Computed values

LaAuSb (space group P3m1) / r²SCAN / enthalpy of formation -1.1 eV/atom
Li2AlGaSe4 (space group I-4) / PBEsol / lowest zone-center optical phonon frequency (negative if imaginary) 69.30 cm^-1 / ⟨ε_∞⟩ 5.550 / n_∞ (orientational average) 2.356 / birefringence Δn (n_e − n_o) 0.075
EuPo (space group Fm3̄m, #225) / HSE12 / volume per atom 39 Å^3/atom; vs expt.: volume 37.93 Å³/atom (diffraction)
ErAl2 (space group P6/mmm) / PBEsol+SOC / calculated VBM–CBM gap 0.0 eV
SrSWO₆ (space group P3, #143) / r²SCAN / calculated VBM–CBM gap 3.4 eV
GeSi₅C₂ (space group Amm2, #38), P = 3 GPa / TPSS / volume per atom 15 Å^3/atom
Ca₂InPN₄ (space group Pmn2₁, #31) / r²SCAN / enthalpy of formation -0.9 eV/atom
AlB2-type CrB₂, shear strain of +1.5% between the [11̄00] and [112̄0] directions / PBEsol (remark: without LO-TO splitting) / highest Γ-point phonon frequency 958 cm^-1
WSSe (space group R3m, #160) / r2SCAN+D3(BJ) / volume per atom 19 Å^3/atom
FrGaS₂ (space group C2/c, #15) / r²SCAN / harmonic mean of the directional hole effective masses 2.432 m_0
In₃BN₃P (space group P3m1, #156), +1% isotropic strain within the (112̄0) plane / HSE06 / elastic strain energy 2.292 meV atom⁻¹ / average in-plane normal stress (+ tensile, − compressive) 2.621 GPa
HfZr₂Ru₃ (space group P4/mmm, #123), -3% uniaxial deformation along [001] / r²SCAN / length of lattice vector a 3.271 Å / unit-cell edge length c 9.460 Å / density 10.90 g/cm3 / avg. NN distance r_NN 2.796 Å / distance from hafnium to the closest atom in its first coordination shell 2.790 Å / largest Hf–ligand distance in the first coordination shell 2.790 Å
half-Heusler TiIrAs (space group F4̄3m, #216), +1% isotropic strain within the (001) plane / vdW-DF-C09 / volume per atom 17 Å^3/atom
MnV₂S₄ (space group P1̄, #2) / PBEsol (remark: not the ground state) / enthalpy of formation -1.0 eV/atom
ZnHgPb₂O₆ (space group R3, #146) / mBJ (remark: doubtful: the gap is so narrow that the bands may be crossed or inverted) / calculated minimum direct band gap 0.127 eV
Cd₃In₂GaP₃Se₃ (space group Cm, #8) / HSE06 / volume per atom 26 Å^3/atom
PdCuZnAl (space group F4̄3m, #216) / PET-OMat-S (machine-learned potential) / lowest zone-center optical phonon frequency (negative if imaginary) 122.4 cm^-1
HgZn3S2Se2 (space group Pm), +2% uniaxial strain along [100] / HSE06 / length of lattice vector a 6.708 Å / cell length b 3.985 Å / unit-cell edge length c 6.939 Å / density 5.540 g/cm3 / avg. NN distance r_NN 2.413 Å / distance from zinc to the closest atom in its first coordination shell 2.345 Å
KBi₂NbO₆ (space group C2/m, #12) / r²SCAN / lowest zone-center optical phonon frequency (negative if imaginary) -38.03 cm^-1
Ga5N3As2 (space group R3m) / HISS / volume per atom 15 Å^3/atom
wurtzite CdTe (space group P63mc) / r²SCAN (remark: without LO-TO splitting) / highest Γ-point phonon frequency 142 cm^-1; vs expt.: CdTe (F-43m): highest zone-centre phonon 141 cm⁻¹ (Raman scattering)
Ni₂AgSn₂ (space group P3m1, #156) / HSE06 (remark: doubtful: it includes the strain energy of another functional's geometry) / enthalpy of formation -0.2 eV/atom
ZrTa₂Rh₉ (space group P3̄m1, #164), +2% uniaxial deformation along [112̄0] / PET-OMat-S (machine-learned potential) / lowest zone-center optical phonon frequency (negative if imaginary) 87.78 cm^-1
NaCa2TaO5 (space group Immm) / r²SCAN / lowest zone-center optical phonon frequency (negative if imaginary) -102.9 cm^-1 / ⟨ε_∞⟩ 3.658 / n_∞ (orientational average) 1.913
Ga₂S₂Te (space group I4₁md, #109), +0.75% isotropic strain within the (110) plane / MS0 / volume per atom 26 Å^3/atom
Na₃Sc₂AlSb₃H₃ (space group R3, #146) / MS1 (remark: doubtful) / electron band mass 1.29 m_0
W₃Ru (space group Immm, #71), with the lattice vectors of V₃Ru / HSE06 (remark: without LO-TO splitting) / highest Γ-point phonon frequency 294 cm^-1
Ca₆ZrSe₈ (space group Fm3̄m, #225) / r²SCAN / harmonic mean of the directional hole effective masses 0.533 m_0
RaAuSF (space group P4/nmm, #129) / HSE06 / volume per atom 22 Å^3/atom
Ba₂CoAuN (space group P4/mmm, #123), P = 3 GPa / r²SCAN (remark: without LO-TO splitting) / highest Γ-point phonon frequency 811 cm^-1
SrCaY₄Ag₄Au₂ (space group Imm2, #44) / HSE06 / enthalpy of formation -0.5 eV/atom
SrHg (space group Pm3̄m, #221) / HISS / calculated VBM–CBM gap 0.0 eV